First-principles data

At the PBE level, the point defect S_Sb (site 2 of 4) in ordered In₀.₇₅Ga₀.₂₅Sb (Cm) (S doping level: 6.25%) shows a lattice constant a of 15.22 Å, a lattice constant b of 4.611 Å, a lattice constant c of 7.988 Å, a mean distance from the doped site to its 4 nearest neighbours of 2.687 Å and a change in volume per atom of -1.013 %.
According to PBEsol, F substituting for N (next to 6 Ti) in HfTi2N3 (P-3m1) (1 in 12) has a lattice constant a of 3.082 Å, a lattice constant c of 7.445 Å, a mean distance from the doped site to its 6 nearest neighbours of 2.309 Å and a change in volume per atom of 1.706 %.
At the PBE level, the point defect W_Ti in C54 titanium disilicide (site fraction 1/12) shows a lattice constant a of 4.792 Å, a lattice constant b of 8.248 Å, a lattice constant c of 8.553 Å, a mean distance from the doped site to its 10 nearest neighbours of 2.685 Å and a change in volume per atom of -0.501 %.
According to PBE+D3(BJ), Ta3NbS8 (Pmm2) has a lattice constant a of 3.297 Å, a lattice constant b of 11.64 Å and a lattice constant c of 5.720 Å.
At the PBEsol level, CSi3 (P3m1) shows a lattice constant a of 3.361 Å and a lattice constant c of 5.924 Å.
At the PBE level, the point defect O_N (site 2 of 2) in Ti₅CN₄ (R3̄m) (O doping level: 25%) shows a lattice constant a of 3.023 Å, a lattice constant c of 37.17 Å, a mean distance from the doped site to its 6 nearest neighbours of 2.213 Å and a change in volume per atom of 1.002 %.
At the PBEsol level, Nd2NiO4 (I4/mmm) shows a lattice constant a of 3.828 Å and a lattice constant c of 11.86 Å. As measured, it has a = 3.81, c = 12.31 Å (K2MgF4 type).
At the PBE level, B2 ruthenium monoaluminide shows a lattice constant a of 3.003 Å, a density of 7.849 g/cm³, a mean distance to the nearest neighbour of 2.601 Å and a shortest distance between two atoms of 2.601 Å. In experiments on RuAl (Pm-3m), a = 2.992 Å (diffraction) and the density is 7.95 g/cm³ (B2).
According to PBE, the point defect Zn_Ge in lanthanum copper germanide (LaCu₂Ge₂) (I4/mmm) (site fraction 1/10) has a lattice constant a of 4.248 Å, a lattice constant c of 10.20 Å, a mean distance from the doped site to its 5 nearest neighbours of 2.487 Å and a change in volume per atom of 0.184 %.
According to LDA, a 2D sheet of SnSeS has a lattice constant a of 3.693 Å, a mean distance to the nearest neighbour of 2.600 Å, a height between the outermost atoms of 3.218 Å, a mean distance from S to its 3 nearest neighbours of 2.571 Å and a mean distance from Se to its 3 nearest neighbours of 2.671 Å.
According to r²SCAN, the point defect In_Rh in rutile-type rhodium(IV) oxide (site fraction 1/8) has a lattice constant a of 4.531 Å, a lattice constant c of 3.128 Å, a mean distance from the doped site to its 6 nearest neighbours of 2.084 Å and a change in volume per atom of 3.086 %.
According to PBE, cubic barium metastannate (Pm3̄m) has a lattice constant a of 4.181 Å. Experimentally, BaSnO3 (Pm-3m) has a = 4.116 Å (cubic).
At the PBE level, the point defect Nb_Zr (site 1 of 2) in ordered Hf₀.₂₅Zr₀.₇₅O₂ (P4̄2m) (site fraction 1/6) shows a lattice constant a of 5.105 Å, a lattice constant c of 5.223 Å, a mean distance from the doped site to its 4 nearest neighbours of 2.019 Å and a change in volume per atom of -0.962 %.
At the PBEsol level, aluminum(III) oxide (Al₂O₃) (R3̄) shows a lattice constant a of 4.820 Å and a lattice constant c of 13.46 Å.
According to LDA, titanium cobalt germanide (Ti₄Co₇Ge₆) (Im3̄m) has a lattice constant a of 7.488 Å.
According to PBE, the point defect Si_Hf in ordered Hf₀.₅Zr₀.₅O₂ (P4̄m2) (site fraction 1/4) has a lattice constant a of 3.611 Å, a lattice constant c of 5.094 Å, a mean distance from the doped site to its 4 nearest neighbours of 1.705 Å and a change in volume per atom of -2.774 %.
According to r²SCAN, zirconium tantalum niobium nitride (Zr₂TaNb₂N₅) (Imm2) has a lattice constant a of 3.162 Å, a lattice constant b of 4.454 Å, a lattice constant c of 15.97 Å, a density of 9.144 g/cm³, a mean distance to the nearest neighbour of 2.215 Å and a mean distance from Zr to its 6 nearest neighbours of 2.238 Å.
At the PBEsol level, the point defect Cd_Hg in ordered Hg₀.₂Zn₀.₈Te (I4̄) (site fraction 1/4) shows a lattice constant a of 9.720 Å, a lattice constant c of 6.161 Å, a mean distance from the doped site to its 4 nearest neighbours of 2.797 Å and a change in volume per atom of -0.031 %.
According to PBEsol, the point defect Se_As (site 4 of 4) in Ga₅BAs₆ (Pmm2) (site fraction 1/12) has a lattice constant a of 3.917 Å, a lattice constant b of 11.93 Å, a lattice constant c of 5.526 Å, a mean distance from the doped site to its 4 nearest neighbours of 2.543 Å and a change in volume per atom of 1.219 %.
According to PBEsol, C substituting for N (next to 2 Ge and 1 Si) in Ge3Si3N8 (R3) (1 in 16) has a lattice constant a of 9.410 Å, a lattice constant c of 5.797 Å, a mean distance from the doped site to its 3 nearest neighbours of 1.863 Å and a change in volume per atom of 1.076 %.
At the PBE level, alpha-LiAlO2 (R-3m) shows a lattice constant a of 2.826 Å, a lattice constant c of 14.35 Å, a density of 3.309 g/cm³, a mean distance to the nearest neighbour of 1.978 Å and a mean distance from Al to its 6 nearest neighbours of 1.929 Å. Experimentally, LiAlO2 (R-3m) has a = 2.799, c = 14.18 Å (α) and a density of 3.401 g/cm³ (α).
According to PBEsol, lithium hydride (LiH) (Fm3̄m) has a lattice constant a of 4.003 Å, a density of 0.823 g/cm³, a mean distance to the nearest neighbour of 2.002 Å and a mean distance from Li to its 6 nearest neighbours of 2.002 Å. In the lab, it shows a = 4.08 Å (NaCl type, 298 K) and a density of 0.77 g/cm³ (rock salt, X-ray density).
According to PBE, S substituting for P in NaSnP (Cmc21) (under +1% of biaxial strain in the (10-10) plane (on the ordered crystal's own axes), 1 in 8) has a lattice constant a of 3.971 Å, a lattice constant b of 6.792 Å, a lattice constant c of 11.86 Å, a mean distance from the doped site to its 6 nearest neighbours of 2.837 Å and a change in volume per atom of 0.077 %.
According to PBEsol, Ga₅AlP₃As₃ (P1) has a lattice constant a of 3.929 Å, a lattice constant b of 7.862 Å and a lattice constant c of 8.765 Å.